DFT results

Within GW (G0W0@PBEsol), alpha-cesium lead bromide is found to have a calculated E_gap of 2.76 eV.
When MgCl2 (R-3m) is measured, the band gap is 9.2 eV. Within r2SCAN0, beta-MgCl2 [P-3m1] is found to have a calculated E_gap of 7.96 eV.
VW2GeSi5 [I4mm, tetragonal] was studied in PBEsol, where its calculated E_gap equals 0.00 eV.
Within PBEsol0, GeSb2S4 [R3m, rhombohedral] (+1% axial strain in the [0001] direction) is found to have a calculated E_gap of 0.89 eV.
When Hf0.5Ti0.5O2 (orthorhombic, Pbcn) is measured, the optical gap is 3.42 eV (nanostructure, nanocrystalline sputtered film, allowed indirect transition, optical transmission). ordered Hf0.5Ti0.5O2 [P21/c, monoclinic] (+1% axial strain in the [100] direction) was studied in r2SCANh, where its calculated E_gap equals 3.45 eV.
In experiments on Ga3P2Sb (alloy, F-43m), the band gap is 1.7 eV (film, spectroscopic ellipsometry). Within HSE06, Ga3P2Sb [P3m1, trigonal] (remark: doubtful: the step to a band edge, which was taken from another method's bands, may not hold here) is found to have a calculated E_gap of 0.32 eV.
Sr4MoFe3O12 [P4/mmm] (+1.5% uniaxial strain along [100]) was studied in PBEsol, where its calculated E_gap equals 0.00 eV.
Within AM05, Sr2InPO6 [P4/mmm, tetragonal] is found to have a calculated E_gap of 0.37 eV.
SrFeO2 [P4/mmm] (spins alternating (001) planes) was studied in LDA, where its calculated E_gap equals 0.00 eV.
A sheet of AlI3 was studied in HSE06+D3(BJ), where its calculated E_gap equals 3.32 eV.
Within HSE06, ordered Ge0.5Si0.5O2 [P-3m1, trigonal] (with the lattice vectors of SnSiO4) is found to have a calculated E_gap of 3.18 eV.
Au3Cu5Sn8 [Pm] (+2% uniaxial strain along [001]) was studied in r2SCAN, where its calculated E_gap equals 0.00 eV.